r2SCAN+SOC gives Re at the Al position (Re_Al) in AlB2 [P-3m1] (substitution level 1/18) a substitution energy of 0.13 eV.
HISS gives the ordered W0.625Mo0.375 (10-10) surface [R32] (10.2-Å-thick slab) (remark: doubtful: it includes the strain energy of another functional's geometry) a surface energy σ of 4.07 J m-2.
DFT-HSE06 predicts that ScTaFe4 [F-43m] has a N(E) within ~0.4 eV of E_F of 0.313 states/eV per atom, a DOS spin polarization near E_F of 52.41 % and a highest spin magnetic moment among all atomic sites of 2.920 Bohr magnetons. As measured, ScTaFe4 (alloy, P63/mmc) has an ordered moment of 0.38 μB (for Fe, 1.5 K, neutron powder diffraction).
DFT-HSE06 predicts that Nb at the Zr position (Nb_Zr) in Ti4Zr2C5 [C2/m] (substitution level 1/6) has a N(E) within ~0.4 eV of E_F of 0.365 states/eV per atom.